Simulation summary

Calculations on CoPt7 (No. 139) with rMS-RPBEl (remark: not the ground state) yield a DOS near EF (about ±0.4 eV) of 1.211 states/eV per atom and a maximum site-projected spin moment of 2.253 Bohr magnetons.

With HSE06+D3, we obtain for Ge2H6O2Se (No. 63) (keeping the Ge2H6O2S lattice) a theoretical band gap Eg of 3.84 eV.

Calculations on double perovskite MoO6Sr2Ti (No. 225) with HSE yield a theoretical band gap Eg of 0.00 eV.

With PET-OMat-S (machine-learned potential), we obtain for Mo3RhV4 (No. 123) a stiffness matrix element C44 of 45.67 GPa, a polycrystalline Poisson's ratio ν (Hill average) of 0.368, a longitudinal acoustic velocity (polycrystalline average) of 5.866 km s⁻¹, a transverse acoustic velocity vT in polycrystalline form of 2.677 km s⁻¹ and a Debye temperature (elastic) of 369.6 K.

Calculations on HfZr2Pt4Sb4 (I-42m) with HLE17 yield an orientationally averaged effective hole mass (harmonic average) of 0.557 m_e.

With HISS, we obtain for AlFe (No. 221) (-2% uniaxial strain parallel to [110]) (remark: doubtful: the cells may be in different spin or electronic states, so their differences needn't come from the stated change) a DOS near EF (about ±0.2 eV) of 0.128 states/eV per atom, a spin polarization ratio near the Fermi energy of 2.14 % and a maximum site-projected spin moment of 0.949 Bohr magnetons. Experiment gives unstrained AlFe (Pm-3m) an ordered moment of 0 μB (for Fe).

With rev-vdW-DF2, we obtain for TaCoTe2 (P21/c) (at 1.5 GPa) a DOS near EF (about ±0.4 eV) of 0.754 states/eV per atom.

Calculations on Ba2S5Zr2 (No. 123) with SevenNet-0 (machine-learned potential) yield a stiffness matrix element C44 of 15.67 GPa, a polycrystalline Poisson's ratio ν (Hill average) of 0.339, a longitudinal acoustic velocity (polycrystalline average) of 4.457 km s⁻¹, a transverse acoustic velocity vT in polycrystalline form of 2.200 km s⁻¹ and a Debye temperature (elastic) of 247.0 K.

Calculations on NiSi2Ta (No. 63) (keeping the ZrNiSi2 lattice) with HSE yield a theoretical band gap Eg of 0.00 eV.

Calculations on AlMn2Zn (No. 123) with GGA-PBEsol yield a DOS near EF (about ±0.2 eV) of 0.583 states/eV per atom, an average vF of 3.526 10⁵ m/s, a spin polarization ratio near the Fermi energy of -32.77 %, a Voigt–Reuss–Hill shear modulus of 79.49 GPa, a Hill Young's modulus EH of 199.6 GPa and a stiffness matrix element C11 of 210.9 GPa.

With r²SCAN, we obtain for Al2O7Si2 (No. 227) a minimum optical phonon frequency ω_min at the Γ point (imaginary modes negative) of -206.2 1/cm.

With HSE, we obtain for O6RuSrTe (No. 149) a maximum site-projected spin moment of 1.338 Bohr magnetons.

With AM05, we obtain for Cr2Ge2Y (No. 139) a DOS near EF (about ±0.2 eV) of 0.521 states/eV per atom and a maximum site-projected spin moment of 2.463 Bohr magnetons.

With SevenNet-0 (machine-learned potential), we obtain for zircon-type O4SiZr a compression modulus of 202 GPa. Experiment gives it a bulk modulus of 234 GPa (zircon, single crystal, 298 K, assumed K' of 4; data considered anomalous, high-pressure X-ray diffraction).

With PET-OMat-S (machine-learned potential), we obtain for In4Pd (No. 88) an E_f of -0.22 eV per atom.

Calculations on B4Mn (No. 58) (uniaxially strained by +1.5% along [001], zero transverse strain) with PBEsol+DMFT yield a long-time d-shell moment in the paramagnet (maximum over sites) of 0.452 Bohr magnetons, a max. d-shell μ_inst of 1.794 Bohr magnetons and a quasiparticle mass renormalization of 1.949.